Calculated properties

Within DD-r2SCANH with spin-orbit coupling, Mg3CdS4 in Cmmm is found to have a theoretical band gap of 3.3 eV.

tetragonal Rb$_2$ZrBr$_4$Cl$_2$ in I4/mmm, no. 139 was studied in r2SCAN+rVV10, where its density equals 3.82 g/cm³, its energy above competing phases equals 2 meV/atom and its cohesive energy equals 3.82 eV/atom.

Within r2SCAN+rVV10, hexagonal strontium mercury fluoride SrHg$_2$F$_6$ in P-6, no. 174 is found to have a density of 8.47 g/cm³, an energy above competing phases of 6 meV/atom and a cohesive energy of 3.50 eV/atom.

tetragonal Ba$_2$EuSbO$_6$ in I4/m, no. 87 was studied in r2SCAN+rVV10, where its formation energy equals -2.8 eV per atom.

orthorhombic sodium praseodymium titanium oxide NaPrTiO$_4$ in Pmc2$_1$, no. 26 was studied in r²SCAN, where its formation energy equals -3.1 eV per atom.

Within GGA-PBEsol, Rb2PdO2 in Immm is found to have a density of 5.88 g/cm³.

TlAs4O6Br in P6/mmm was studied in rev-vdW-DF2, where its formation energy equals -1.2 eV per atom.

Within GGA-PBE, double perovskite Ba$_2$CaReO$_6$ in I4/m, no. 87 is found to have a volume of 15 Å³ per atom. Measurements on it find a volume of 14.56 Å³/atom (diffraction).

cubic Ru-Fe-Ga compound Ru$_2$FeGa in Fm-3m, no. 225 (double counting: fixed, kelvin: 600) was studied in PBEsol+DMFT at 600 K with a fixed double counting, paramagnetic, where its paramagnet's gap by DMFT equals 0.0 eV, its paramagnet's largest lasting local moment along one axis by DMFT equals 2.6 μB and its largest instantaneous local moment along one axis by DMFT equals 2.81 μB.

hexagonal thallium niobium selenide TlNbSe$_2$ in P-6m2, no. 187 was studied in r²SCAN, where its density equals 8.18 g/cm³, its energy above competing phases equals -39 meV/atom, its cohesive energy equals 4.25 eV/atom and its states at Fermi level equals 0.32 per eV per atom.

orthorhombic Y-Ni-Sn compound Y$_2$Ni$_2$Sn in Immm, no. 71 was studied in r²SCAN, where its bulk modulus equals 97 GPa.

tetragonal EuBiS$_2$F in P4/nmm, no. 129 was studied in r²SCAN, where its magnetic moment equals 1.4 μB per atom.

trigonal CaAlGeH in P3m1, no. 156 was studied in QSGW with the vertex, where its band gap by QSGW with the vertex equals 1.32 eV and its least direct gap by QSGW with the vertex equals 1.97 eV.

Within GGA-PBEsol, GeB4O8 in C2/c (compare: mixture) is found to have a volume in PBEsol of 11.03 Å³ per atom and a formation energy in PBEsol of -2.228 eV per atom.

monoclinic bismuth beryllium chloride BiBeCl$_5$ in C2/c, no. 15 was studied in r2SCAN+rVV10, where its density equals 3.57 g/cm³, its energy above competing phases equals 44 meV/atom and its cohesive energy equals 3.24 eV/atom.

Within GGA-PBE, Sc2Fe4Co7 in R-3m is found to have a volume of 13 Å³ per atom.

Within r2SCAN+U, monoclinic potassium titanium tantalum oxide KTiTaO$_5$ in P2$_1$/m, no. 11 is found to have a magnetic moment of 0.0 μB per atom.

Within r²SCAN, hexagonal lanthanum osmium beryllium boride LaOs$_3$BeB in P6$_3$/mmc, no. 194 is found to have a density of 14.10 g/cm³, a cohesive energy of 6.51 eV/atom and a states at Fermi level of 0.78 per eV per atom.

Within r²SCAN, orthorhombic BeSiO$_3$ in Ibam, no. 72 is found to have a density of 2.69 g/cm³, an energy above competing phases of 28 meV/atom and a cohesive energy of 6.38 eV/atom.

Within r²SCAN, orthorhombic magnesium rhodium antimonide Mg$_5$Rh$_3$Sb in Fmm2, no. 42 is found to have a formation energy of -0.5 eV per atom.

α-NaVO3 in C2/c was studied in r²SCAN, where its shear modulus equals 20.7 GPa and its Young's modulus equals 52 GPa.

Within r2SCAN+rVV10, monoclinic Pb$_2$(C$_2$O$_4$)Cl$_2$ in C2/m, no. 12 is found to have a bulk modulus of 50 GPa.

Within r2SCAN+U, CaNi2(BO3)2 in Pnnm is found to have a density of 4.21 g/cm³.

monoclinic lithium silver bismuth oxide Li$_2$AgBiO$_4$ in P2/c, no. 13 was studied in r²SCAN, where its magnetic moment equals 0.0 μB per atom.